cubic LiHfIrSi (No. 216)
functional: mTASK
calculated smallest direct gap: 3.009 eV

tetragonal Na2GeMoN4 (No. 82)
functional: BLYP
calculated smallest direct gap: 1.980 eV

monoclinic Cu2ZnCdV2O8 (No. 12), +3% equibiaxial strain in (001)
functional: DFT (r2SCAN)
calculated smallest direct gap: 1.490 eV

rhombohedral KInO2 (No. 166), using the KLuO2 cell parameters
functional: B3LYP
calculated smallest direct gap: 3.668 eV

monoclinic selenium tetrafluoride (No. 4)
functional: SCAN0
calculated smallest direct gap: 6.763 eV

orthorhombic Cu2GeS2Se (No. 44), -1% equibiaxial strain in (001)
functional: HISS
calculated smallest direct gap: 1.318 eV
energy relative to the unstrained cell: 1.224 meV/atom
mean in-plane stress, positive in tension: -1.012 GPa

hexagonal beryllium nitride
functional: r2SCAN50
calculated smallest direct gap: 9.315 eV
measured: Be3N2 (Ia-3): band gap = 3.8 eV (film, ellipsometry)

Ga4Al3As7 (R3m)
functional: DFT (PBEsol)
calculated smallest direct gap: 0.808 eV

monoclinic Sn2S3Se (No. 6)
functional: TASK
calculated smallest direct gap: 1.923 eV

tetragonal K2RuO2Cl4 (No. 139)
functional: GW (G0W0 from r2SCAN)
calculated smallest direct gap: 4.165 eV

monoclinic ZrO2 (P21/c)
functional: hybrid DFT (HSE06)
calculated smallest direct gap: 5.269 eV
measured: smallest direct gap = 5.3 eV (monoclinic, electron energy loss spectroscopy)

monoclinic Ag2HgGeS3Te (No. 8)
functional: evGW0@r2SCAN
remark: doubtful
calculated smallest direct gap: 0.772 eV

monoclinic InAl2As2Bi (No. 6)
functional: r2SCAN0
remark: doubtful
calculated smallest direct gap: 0.909 eV

monoclinic indium sulfide (No. 12)
functional: r2SCAN0
calculated smallest direct gap: 2.785 eV
measured: In2S3 (β, tetragonal, spinel type, I41/amd): smallest direct gap = 2.03 eV

tetragonal AgCd2InO4 (No. 121), using the AgZn2InO4 cell parameters
functional: hybrid DFT (HSE06)
calculated smallest direct gap: 0.551 eV

chalcopyrite zinc germanium arsenide, uniaxial strain ε = -2% along [100]
functional: evGW0@r2SCAN
calculated smallest direct gap: 1.169 eV
measured: unstrained ZnGeAs2 (I-42d): band gap = 1.15 eV

CsRbK2OI2 (I4mm)
functional: hybrid DFT (HSE06)
calculated smallest direct gap: 2.484 eV
hole mass (harmonic mean over directions): 2.066 m_e

monoclinic BiAsTe3 (No. 8)
functional: r2SCAN+D3(BJ)
calculated smallest direct gap: 0.507 eV

half-Heusler TaRuSb, uniaxial strain ∥ [001]: +3.6%, transverse dimensions constant
functional: DFT (PBEsol)
calculated smallest direct gap: 1.746 eV

orthorhombic LaScInN3 (No. 44), using the YScInN3 cell parameters
functional: hybrid DFT (HSE06)
calculated smallest direct gap: 1.682 eV

monoclinic K2HfCl2I4 (No. 12), uniaxial strain ε = -1.2% along [001]
functional: hybrid DFT (HSE06)
calculated smallest direct gap: 3.003 eV

hexagonal LiMgP (No. 186)
functional: hybrid DFT (HSE06)
calculated smallest direct gap: 2.859 eV

tetragonal HfZrN2O (No. 107)
functional: hybrid DFT (HSE06)
calculated smallest direct gap: 3.203 eV

Ba3BPO3 (P63/mmc)
functional: mBJ
calculated smallest direct gap: 2.643 eV